First-principles data

With PBE, we obtain for Li2GaAlGe2 (F-43m) a volume of 18.4 Å³/atom.
Calculations on a nanosheet of copper tungsten sulfide (uniaxial strain εyy = +4%, y in-plane and ⊥ shortest lattice vector) with r2SCAN yield a hole mass (harmonic mean over directions) of 0.603 m_e, an energy relative to the unstrained cell of 10.36 meV/atom and a uniaxial stress, positive in tension of 1.960 N/m.
Calculations on HfSSe (R3m) with PBE yield a volume of 24.9 Å³/atom.
Experiment gives unstrained TiN (Fm-3m) a volume of 9.51 Å³/atom (diffraction). Calculations on titanium nitride (uniaxial strain ε = +1.5% along [001]) with PBE yield a volume of 9.7 Å³/atom.
Calculations on MnPdF4 (Cmmm) with MACE-MPA-0 (machine-learned potential) yield a bulk modulus of 87 GPa.
As measured, In3PAs2 (alloy, F-43m) has a band gap of 0.7 eV (0 K, transmission edge and photoluminescence). Calculations on In3PAs2 (P3m1) with HSEsol yield a theoretical band gap of 0.58 eV.
With MACE-MPA-0 (machine-learned potential), we obtain for thallium(I) carbonate (P63/mcm) a lowest optical phonon at the zone centre (negative if imaginary) of -30.48 cm⁻¹.
Calculations on Ga3AlAs3Sb (Pmm2) with LDA yield a volume of 23.5 Å³/atom.
With revPBE, we obtain for a sheet of As2Te2Se a theoretical band gap of 0.93 eV.
With PBE, we obtain for IrCuAl2 (P4/mmm) ((100)-plane biaxial strain: -2%) a volume of 13.3 Å³/atom.
With LDA, we obtain for Ti2N2O (Cmc21) (remark: doubtful: it includes the strain energy of another functional's geometry) a formation energy of -2.04 eV/atom.
Calculations on Ba2TiPbO6 (Fm-3m) with PBEsol yield an electron effective mass of 0.37 m_e.